Simulation summary

Experimentally, Ba2CoWO6 (Fm-3m) has a volume of 13.33 Å³/atom (diffraction). cubic Ba2CoWO6 (Fm-3m) was studied in GGA-PBEsol, where its atomic volume equals 13.0 Å³/atom.
monoclinic Sn$_7$SSe$_3$Te$_3$ (Cm) was studied in r²SCAN (remark: doubtful: the gap is so narrow that the bands may be crossed or inverted), where its calculated bandgap energy equals 0.07 eV.
rhombohedral Ga$_3$Al$_2$As$_4$Sb (R3m) was studied in GGA-PBE, where its atomic volume equals 24.9 Å³/atom.
Within GFN1-xTB (tight binding), MnP-type nickel monosilicide (+1% biaxial strain parallel to (001)) (remark: doubtful: it relaxed to a cell whose proportions differ from the given one's by over 8%) is found to have a strain energy per atom of 0.752 meV per atom and an average in-plane stress (σ$_{xx}$ + σ$_{yy}$)/2 (tensile > 0) of 1.161 GPa.
Measurements on NbAs (I41md) find a volume of 17.39 Å³/atom (diffraction). Within GGA-PBEsol, NbAs (I41md) is found to have an atomic volume of 17.1 Å³/atom.
Within PBE+D3(BJ), cubic mercuric fluoride (2.5 GPa) is found to have a lowest q = 0 optical phonon frequency ν$_{opt}$ (minus sign if imaginary) of 198.7 cm^-1 and a n$_e$ − n$_o$ of 0.000.
rhombohedral La$_2$PbHfO$_6$ (R$\bar{3}$) was studied in r²SCAN+rVV10, where its atomic volume equals 15.9 Å³/atom.
orthorhombic Mn$_2$PtNi$_5$ (Cmmm) was studied in MACE-MPA-0 (machine-learned potential), where its ΔH$_f$ equals -0.19 eV per atom.
Within HSE06@PBE, AgBS2 (I-42d) is found to have a calculated lowest direct bandgap of 3.236 eV.
Within GGA-PBEsol, cubic TaCo$_2$ (Fd$\bar{3}$m) (+0.5% biaxial strain parallel to (111)) is found to have an electronic DOS in a window of about ±0.2 eV centered on the Fermi energy of 1.360 states/eV per atom, a spin polarization near the Fermi level of -20.13 %, a largest on-site spin moment of 0.384 Bohr magnetons and a strain energy per atom of 0.667 meV per atom.
Within r²SCAN, monoclinic Sc$_4$AlGaN$_6$ (C2/m) is found to have a harmonic mean of the directional hole effective masses of 0.453 m_e.
Experimentally, GaP (F-43m) at ambient pressure has a bulk modulus of 88.3 GPa. Within optB88-vdW, GaP (I4mm) (at 1.5 GPa) is found to have a bulk modulus of 82 GPa.
monoclinic Rb$_6$TlAlO$_6$ (Cm) was studied in GGA-PBE, where its atomic volume equals 22.2 Å³/atom.
Within GGA-PBE, monoclinic CdCu$_3$O$_4$ (Pm) (+3.6% biaxial strain parallel to (001)) is found to have a Fermi-level density of states of 0.666 states/eV per atom.
tetragonal BaFe$_2$PAs (I4mm) (-1.5% biaxial strain parallel to (110)) was studied in PET-MAD-S 1.6 (machine-learned potential), where its strain energy per atom equals 4.884 meV per atom and its average in-plane stress (σ$_{xx}$ + σ$_{yy}$)/2 (tensile > 0) equals -2.764 GPa.
As measured, unstrained IrGe (Pnma) has a volume of 15.37 Å³/atom (diffraction). Within r²SCAN, IrGe (Pnma) (+0.5% biaxial strain in the (001) plane) is found to have an atomic volume of 15.8 Å³/atom.
orthorhombic Sn$_6$S$_5$Se (Amm2) was studied in LDA, where its calculated bandgap energy equals 0.00 eV.
Within GGA-PBE, Zn3InGaO6 (R3m) (+3% uniaxial strain along [0001], other dimensions held) is found to have a mean nearest-neighbor separation of 2.032 Å, a d$_{min}$(O–first shell) of 1.928 Å and a longest O bond length in the first coordination shell of 2.235 Å.
Within vdW-DF-cx, monoclinic SnGe$_2$O$_6$ (C2) (in the unit cell of SnSi$_2$O$_6$) is found to have a calculated lowest direct bandgap of 2.764 eV.
Within GGA-PBE, Pt3NiGe2Si2 (Pm) (+3% biaxial strain in the (001) plane) is found to have an electronic DOS in a window of about ±0.2 eV centered on the Fermi energy of 0.260 states/eV per atom.
Within PBE+U, monoclinic barium monoferrite (Cm) is found to have a net spin moment of 0.00 μ_B/atom.
Experimentally, unstrained WSe2 (P63/mmc) has a volume of 20.15 Å³/atom (diffraction). Within GFN1-xTB (tight binding), 2H-tungsten diselenide (+0.5% biaxial strain parallel to (0001)) is found to have an atomic volume of 19.0 Å³/atom.
tetragonal Ge$_3$C (P$\bar{4}$m2) (-2% uniaxial strain parallel to [100]) was studied in GGA-PBE, where its unit cell dimension c equals 5.326 Å, its density ρ equals 5.474 g/cm^3, its mean nearest-neighbor separation equals 2.181 Å, its d$_{min}$(C–first shell) equals 2.100 Å, its longest C bond length in the first coordination shell equals 2.126 Å and its average Poisson strain equals 0.608 %.
trigonal Ge$_2$Si (P$\bar{3}$m1) was studied in r²SCAN, where its atomic volume equals 21.8 Å³/atom.
Within LAK, Ti3VO8 (P-4m2) (remark: doubtful) is found to have an electronic DOS in a window of about ±0.4 eV centered on the Fermi energy of 0.227 states/eV per atom and a spin polarization near the Fermi level of 99.56 %.
A 2D sheet of LiBiBr$_4$ (under an in-plane biaxial strain of +1%) was studied in LDA, where its ionisation energy equals 7.44 eV.
alpha-dicobalt silicide was studied in SCAN, where its electronic DOS in a window of about ±0.4 eV centered on the Fermi energy equals 0.582 states/eV per atom, its spin polarization near the Fermi level equals -24.87 % and its largest on-site spin moment equals 1.023 Bohr magnetons.
Within MACE-MPA-0 (machine-learned potential), orthorhombic SnGe$_2$SiO$_8$ (Cmmm) (-0.5% uniaxial strain parallel to [100]) is found to have an atomic volume of 9.9 Å³/atom.
Within non-SCC DFTB (tight binding), 4H-silicon carbide (P6$_3$mc) (-1.2% biaxial strain parallel to (0001)) is found to have a lowest q = 0 optical phonon frequency ν$_{opt}$ (minus sign if imaginary) of 205.8 cm^-1.
Within GGA-PBEsol, hexagonal Mg$_2$PtSi (P6$_3$/mmc) is found to have a ΔH$_f$ of -0.65 eV per atom.
Within GGA-PBE, rhombohedral MgCdS$_2$ (R3m) is found to have a G$_{Hill}$ of 18.41 GPa, a VRH-averaged elastic modulus E of 49.65 GPa, an elastic tensor component C$_{11}$ of 85.30 GPa, an elastic tensor component C$_{12}$ of 42.33 GPa and an elastic tensor component C$_{13}$ of 36.25 GPa.
rhombohedral CrFeO$_3$ (R3c) (-1% biaxial strain parallel to (0001)) was studied in rigid-ion Morse (force field), where its strain energy per atom equals 2.488 meV per atom and its average in-plane stress (σ$_{xx}$ + σ$_{yy}$)/2 (tensile > 0) equals -4.152 GPa.